formula & space group & system & method & remark & result & expt. \\
\hline
tetragonal Mg₃PdP₂ & P4̄m2, tetragonal & - & r2SCAN & - & formation energy -0.65 eV/atom & - \\
CsPrCuTe3 & Cmcm & (152) surface & r²SCAN+rVV10 & - & surface energy 0.38 J/m2 & - \\
P2-sodium cobalt oxide & - & temperature: 300, grain: 20 & Boltzmann equation in r²SCAN+U & - & mean lattice thermal conductivity at 300 K by the Boltzmann equation in r2SCAN+U 40.36 W/(m K); lattice thermal conductivity in its worst direction at 300 K by the Boltzmann equation in r2SCAN+U 12.48 W/(m K); ratio of the best direction's lattice thermal conductivity to the worst's at 300 K by the Boltzmann equation in r2SCAN+U 4.35; mean width of the phonons, as a share of their frequency, at 300 K by the Boltzmann equation in r2SCAN+U 0.80 %; share of the lattice thermal conductivity that is tunnelling between modes at 300 K by the Boltzmann equation in r2SCAN+U 0.00 %; mean lattice thermal conductivity in r2SCAN+U at 300 K in grains of 20 nm 14.0 W/(m K) & NaCoO2 (R-3m): thermal conductivity 37 W/(m K) (in the basal plane, 300 K) \\
tetragonal Ge₂Si & P4₃2₁2, tetragonal & - & r²SCANh & - & net magnetic moment 0.00 μB/atom & - \\
AgIn5S8 & F-43m & - & r2SCAN & - & density 4.84 g/cm³; energy above competing phases -13 meV/atom; cohesive energy 3.47 eV/atom & Ag0.5In2.5S4 (alloy, spinel, Fd-3m): density 4.92 g/cm³ (X-ray density) \\
ZnPCl & P63/mmc & (10-10) surface & r2SCAN & - & work function 4.97 eV & - \\
rhombohedral Cu₃Zn₅Al₃ & R3m, rhombohedral & - & r2SCAN & - & theoretical band gap 0.00 eV & - \\
(011̄2)-oriented rhombohedral NiPt₃Ge₄Te₄ surface & R3, rhombohedral & NM calculation & r²SCAN+rVV10 & - & surface energy 1.21 J/m2 & - \\
(101)-oriented orthorhombic V₃B₈ surface & Fmmm, orthorhombic & - & r2SCAN & - & surface energy 3.03 J/m2 & - \\
LiZnTaO4 & Imma & - & r²SCANh & without LO-TO splitting & highest zone-center phonon frequency 790 cm-1 & - \\
monoclinic TlBaLaSc₂Se₂S₄ & Cc, monoclinic & - & r2SCAN & - & volume 25.8 Å³/atom & - \\
cubic magnesium dichloride & Fd3̄m, cubic & - & PBE0 & - & formation energy -2.02 eV/atom & MgCl2 (chloromagnesite, R-3m): formation enthalpy -153.28 kcal/mol \\